{"formula": "KNi2Te2", "sg": "I4/mmm", "xc": "r2SCAN meta-GGA", "remark": "without LO-TO splitting", "highest phonon wavenumber at q = 0 (without LO–TO splitting) [1/cm]": 214}
{"formula": "CsGeSbCl6", "sg": "P312", "xc": "DFT (PBEsol)", "remark": "doubtful: the cell is unstable against strain in DFT", "shear modulus (VRH average) [GPa]": 3.57, "E_Hill [GPa]": 9.83, "elastic tensor component C11 [GPa]": 22.64, "elastic tensor component C12 [GPa]": 16.42, "elastic tensor component C13 [GPa]": 10.09, "elastic tensor component C33 [GPa]": 13.17}
{"formula": "ordered ZrI2Br0.5Cl0.5", "sg": "Pm", "case": "under an applied pressure of 6 GPa", "xc": "DFT-LDA", "mean density of states in a window of roughly ±0.2 eV centred on E_F [states/eV per atom]": 0.368}
{"formula": "ZrAu2Al", "sg": "P6_3/mmc", "case": "ε_biax = -2.4% in the (0001) plane", "xc": "MACE-MPA-0 (machine-learned potential)", "volume [A^3/atom]": 18.1}
{"formula": "Na2Ni3O4", "sg": "Immm", "xc": "MACE-MPA-0 (machine-learned potential)", "volume [A^3/atom]": 11.5}
{"formula": "Ca2ZrSnO6", "sg": "Pmm2", "case": "keeping the Pb2ZrSnO6 lattice", "xc": "HSE06 hybrid DFT", "remark": "doubtful", "directional harmonic mean hole mass ⟨1/m_h*⟩⁻¹ [m₀]": 1.544}
{"formula": "BiSbO4", "sg": "Cmc21", "xc": "DFT (PBEsol)", "remark": "without LO-TO splitting", "highest phonon wavenumber at q = 0 (without LO–TO splitting) [1/cm]": 783, "observed": "BiSbO4 (C2/c): highest zone-centre phonon = 783 cm⁻¹ (powder, Raman)"}
{"formula": "ReTe2Cl12", "sg": "P-1", "case": "uniaxial strain ε = -1.2% along [001]", "xc": "rev-vdW-DF2", "volume [A^3/atom]": 26.6, "observed": "unstrained ReTe2Cl12 (R-3): volume = 28.20 Å³/atom (diffraction)"}
{"formula": "La3Si4Sn2", "sg": "C2/m", "case": "on the lattice of La3Ga4Sn2", "xc": "WC", "calculated E_gap [eV]": 0.00}
{"formula": "Ge5Si2C7", "sg": "R3m", "xc": "PET-OMAD-S (machine-learned potential)", "remark": "doubtful: it includes the strain energy of another functional's geometry", "formation energy per atom [eV/atom]": 0.54}
{"formula": "Co2PtNi3", "sg": "P3m1", "case": "-3.6% biaxial strain in the (0001) plane, other dimensions held", "xc": "DFT (PBEsol)", "mean nearest-neighbour (NN) spacing [Å]": 2.415, "d_min(Pt–first shell) [Å]": 2.462, "maximum first-shell Pt–neighbour separation r_max [Å]": 2.617}
{"formula": "IrGa2O6", "sg": "Pnnm", "xc": "DFT-LDA", "remark": "doubtful: it includes the strain energy of another functional's geometry", "formation energy per atom [eV/atom]": -1.58}
{"formula": "Rb2HgSnSe4", "sg": "I-42m", "case": "keeping the K2HgSnSe4 lattice", "xc": "HLE16", "directional harmonic mean hole mass ⟨1/m_h*⟩⁻¹ [m₀]": 1.132}
{"formula": "Ba2MgAgAl4", "sg": "C2/m", "case": "uniaxial strain ε = +1.6% along [010]", "xc": "r2SCAN meta-GGA", "remark": "doubtful: the k-mesh, or the interpolation on it, may be too coarse", "d_min(Ag–first shell) [Å]": 2.655, "maximum first-shell Ag–neighbour separation r_max [Å]": 2.691}
{"formula": "Na2InBO4", "sg": "I-4", "xc": "DD-r2SCANH", "calculated E_gap [eV]": 5.61}
{"formula": "MnCrB8", "sg": "P2/m", "xc": "r2SCAN meta-GGA", "mean density of states in a window of roughly ±0.2 eV centred on E_F [states/eV per atom]": 0.099, "spin polarization ratio near the Fermi energy [%]": 14.44, "shear modulus (VRH average) [GPa]": 272.0, "E_Hill [GPa]": 616.8, "highest spin moment of any atom [μ_B]": 0.761, "Poisson's ratio (Voigt–Reuss–Hill average)": 0.134}